Compound; Space group; Case; measured; Functional; Remark; Result
tetragonal Cu2O; P4_2/mnm, no. 136; -; Cu2O (Pn-3m): formation enthalpy = -40 kcal/mol; LDA; -; energy of formation -0.39 eV/atom
orthorhombic Ag3ClI2; Imm2, no. 44; -; -; MACE-MPA-0 (machine-learned potential); -; lowest optical phonon at the zone centre (negative if imaginary) 26.53 cm⁻¹
BaCaNi2Si2; P4mm; -; -; MACE-MPA-0 (machine-learned potential); doubtful: it relaxed to a cell whose proportions differ from the given one's by over 8%; bulk modulus 34 GPa
tetragonal ordered ScSb2O4Br0.5Cl0.5; I4/mmm, no. 139; -; -; HSE06; -; "calculated smallest direct gap 2.441 eV; hole mass (harmonic mean over directions) 0.676 m_e"
LiCrS2; C2/m; at 3 GPa; -; PBEsol+U; -; net moment 0.00 μB/atom
tetragonal PuIn3; P4/mmm, no. 123; +2.4% biaxial strain in the (001) plane; -; MS0; not the ground state; "density of states within about 0.4 eV of the Fermi level 1.992 states/eV per atom; largest spin moment on one atom 5.362 μB"
rhombohedral Mg2HfAu2Ga2; R-3m, no. 166; -; -; EV93; -; density of states within about 0.2 eV of the Fermi level 0.381 states/eV per atom
tetragonal ordered BaMg2Zn0.5Cd0.5Au; P4mm, no. 99; -; -; PBEsol; -; volume 25.6 Å³/atom
triclinic SrPS4; P-1, no. 2; -; -; HSE06; -; calculated band gap 3.05 eV
orthorhombic B3AlAs4; Amm2, no. 38; -; -; PBEsol; -; "transverse speed of sound in a polycrystal 4.142 km/s; elastic Debye temperature 541.5 K"
orthorhombic ordered Mg0.5Cd0.5Se; Amm2, no. 38; +1% biaxial strain in the (100) plane, other dimensions held; -; vdW-DF-cx; -; calculated smallest direct gap 1.450 eV
tetragonal RuO2; P4_2/mnm, no. 136; -; band gap = 0 eV (a metal, no gap); HSE06; -; calculated band gap 0.00 eV
CsCl-type CsBr; Pm-3m, no. 221; -2.4% biaxial strain in the (110) plane; -; HSE06; -; volume 40.2 Å³/atom
Ta3W3Mo2; Immm; -; -; r2SCAN+D3(BJ)-ATM+SOC; doubtful: it includes the strain energy of another functional's geometry; energy of formation -0.12 eV/atom
triclinic C18H12F4; P-1, no. 2; -; a = 6.752, b = 7.414, c = 7.515 Å (single crystal, 183 K, single-crystal X-ray diffraction, on the paper's own axes); HSE06+D3; -; "lattice constant a 6.693 Å; lattice constant b 7.269 Å; lattice constant c 7.517 Å; density 1.471 g/cm³; mean distance to the nearest neighbour 1.165 Å; shortest distance from C to its first shell of neighbours 1.079 Å"
monoclinic ordered CuInS1.5Te0.5; C2, no. 5; at 4 GPa; -; HSE06; -; "longest distance from In to its first shell of neighbours 2.710 Å; change in volume -5.642 %"